| Crystal | Space group | Case | Theory | Remark | Result | observed |
|---|---|---|---|---|---|---|
| rh-indium oxide | - | - | DFT (r2SCAN) | - | D<sub>calc</sub> 7.23 g/cm^3; E<sub>compound</sub> − E<sub>competing</sub> phases 21 meV atom⁻¹; atomisation energy per atom 4.49 eV/atom | density = 7.31 g/cm³ (rhombohedral, calculated from the unit cell); In2O3 (Ia-3): cohesive energy = 4.46 eV per atom (heats of formation) |
| Tl PKA in GaSb (ε = +1%) | - | - | DFT-PBEsol | - | vacancy–interstitial pair formation energy 2.95 eV | - |
| Cd3Zn | P63/mmc | face: (0 0 1) | a learned potential, on slabs that it relaxed and DFT didn't | - | area-weighted surface energy of the Wulff shape (MLIP-relaxed slabs, no DFT relaxation) 0.69 J/m²; fractional contribution of the dominant facet family to the Wulff surface area, using MLFF-relaxed rather than DFT-relaxed slabs 34 %; Wulff shape flatness (MLIP-relaxed slabs, no DFT relaxation) 1.4; Wulff shape elongation (MLIP-relaxed slabs, no DFT relaxation) 1; Wulff shape sphericity (MLIP-relaxed slabs, no DFT relaxation) 0.90; area fraction of {001} facets in the Wulff shape (MLIP-relaxed slabs, no DFT relaxation) 33 % | - |
| ZrOSe | P2<sub>1</sub>3, No. 198 | - | DFT (r2SCAN) | - | magnetic moment per atom 0.00 μB per atom | - |
| intermetallic La<sub>4</sub>Lu | I4/m, No. 87 | - | r²SCAN+rVV10 | - | D<sub>calc</sub> 7.03 g/cm^3; E<sub>compound</sub> − E<sub>competing</sub> phases 36 meV atom⁻¹; atomisation energy per atom 4.26 eV/atom; total DOS at the Fermi energy 1.43 per eV per atom | - |
| Hf<sub>2</sub>P<sub>3</sub>S | P4/nmm, No. 129 | - | r²SCAN+rVV10 | - | formation energy -1.19 eV/atom | - |
| rubidium potassium lanthanum fluoride Rb<sub>2</sub>KLaF<sub>6</sub> | P2<sub>1</sub>/c, No. 14 | - | DFT (r2SCAN) | - | calculated E<sub>g</sub>^dir 7.00 eV | - |
| YSF | P63/mmc | - | DFT (r2SCAN) | - | D<sub>calc</sub> 3.92 g/cm^3; E<sub>compound</sub> − E<sub>competing</sub> phases 40 meV atom⁻¹; atomisation energy per atom 5.96 eV/atom | density = 3.93 g/cm³ (hexagonal β, 293 K, directly measured, not X-ray, direct density measurement) |
| lanthanum niobium nitride La<sub>3</sub>Nb<sub>2</sub>N<sub>6</sub> | I4/mmm, No. 139 | - | DFT (r2SCAN) | - | cell volume per atom 15.2 Å3/atom | volume = 15.17 Å³/atom (155 K, diffraction) |
| monoclinic Cu<sub>2</sub>SiS<sub>3</sub> | - | - | DFT (r2SCAN) | - | formation energy -0.55 eV/atom | - |
| intermetallic Ba<sub>3</sub>Pd<sub>2</sub>Tl | P-3m1, No. 164 | (10-10) surface plane | DFT (r2SCAN) | - | surface energy 0.42 J/m² | - |
| H\|Ge2Si1\|H at −0.7% strain with 6×10¹² electrons per cm² | - | - | Our DFT code (LDA, rigid bands) | - | Stark-effect gap shift ΔE<sub>g</sub> 24 meV; capacitance-equivalent thickness (CET) 1.80 nm | - |
| YGaGeO<sub>5</sub> | Pbam, No. 55 | - | DFT (r2SCAN) | - | cell volume per atom 11.0 Å3/atom | - |
| intermetallic CsPt<sub>2</sub>Sn | R-3m, No. 166 | - | DFT-PBE | - | cell volume per atom 31.2 Å3/atom | - |
| (2/3 CN + 1/3 Sb)/3C-SiC(111) (Si face, ε = +2.5%) | - | - | VASP (PBE) | counted from the hydrogen-terminated face | induced surface stress Δσ<sub>s</sub> -5.18 N/m | - |
| ThGa2 | P6/mmm | (11-21) surface | DFT-PBE | - | surface energy 1.32 J/m² | - |
| bcc molybdenum | - | (211) surface plane | DFT-PBE | - | electron work function 4.08 eV | work function = 4.6 eV (bcc, single crystal, (211) face, clean surface, relative to the tip's average work function, probe-hole field emission microscopy) |
| Si: silicon with 1 C, 1 O, 1 Si and 1 H added, structure 3da2f3 | - | - | DFT (r2SCAN) | - | energy relative to the initial configuration -0.52 eV | - |
| Li<sub>2</sub>Ce<sub>4</sub>N<sub>4</sub>S<sub>3</sub> | R-3m, No. 166 | (0001) surface plane | r²SCAN+rVV10 | - | ionization potential (IP) 3.96 eV | - |
| intermetallic Ni<sub>2</sub>In<sub>2</sub>Ga | P-3m1, No. 164 | (0001) surface plane | RPBE | - | RPBE adsorption energy of H 0.05 eV; RPBE adsorption energy of CO -0.62 eV; ΔE_H* − ΔE_CO* from RPBE 0.67 eV | - |
| actinium rhodium silicide AcRhSi | P2<sub>1</sub>3, No. 198 | - | DFT (r2SCAN) | - | cell volume per atom 23.1 Å3/atom | - |
| zirconium nitride Zr<sub>7</sub>N<sub>8</sub> | Fm-3m, No. 225 | - | r²SCAN+rVV10 | - | D<sub>calc</sub> 6.61 g/cm^3; E<sub>compound</sub> − E<sub>competing</sub> phases 19 meV atom⁻¹; atomisation energy per atom 7.29 eV/atom; total DOS at the Fermi energy 0.19 per eV per atom | - |
| polycrystalline Cu containing 0.2% Ta (grain size 200 nm, Σ5(100) twist boundaries) | - | - | PBE activation and segregation energies in a Korhonen-type stress, solute and void model | - | log10(lifetime in hrs) 4.53 | - |
| HfO2: polar orthorhombic HfO2 with 2 H added, in charge state +2, structure 1676e0 | - | - | DFT (r2SCAN) | - | energy relative to the initial configuration -0.40 eV | - |
| protactinium dioxide | Fm-3m, No. 225 | (331) surface plane | DFT-PBE | - | electron work function 2.39 eV | - |
| ScAlO3 | R-3 | - | r²SCAN+rVV10 | - | magnetic moment per atom 0.00 μB per atom | - |
| TiNiSi-type LaPtSn | Pnma | - | r²SCAN+rVV10 | - | magnetic moment per atom 0.00 μB per atom | - |
| wurtzite CdSe | P63mc | - | hybrid DFT (HSE06) | - | calculated E<sub>g</sub>^dir 1.54 eV | band gap = 1.74 eV (300 K) |
| lead chloride | Fm-3m, No. 225 | - | r²SCAN+rVV10 | - | cell volume per atom 28.1 Å3/atom | PbCl2 (Pnma): volume = 25.91 Å³/atom (diffraction) |
| yttrium oxyhydroxide | P2<sub>1</sub>/m, No. 11 | - | DFT (r2SCAN) | - | formation energy -2.87 eV/atom | - |
| ZnTe:As (N_As = 10^19.25 cm⁻³, T<sub>growth</sub> = 700 °C, anion share = 0.5) | - | - | Our DFT code (r²SCAN) | - | log₁₀ of the valence-band hole concentration in cm⁻³ 19.25; acceptor ionisation energy 0.0447 eV; supersaturation Δμ -0.222 eV | - |
| NiZnSb | F-43m | (111) surface | RPBE | - | dissociative chemisorption energy of CH<sub>4</sub> with fragments on neighbouring sites at the RPBE level 0.61 eV | - |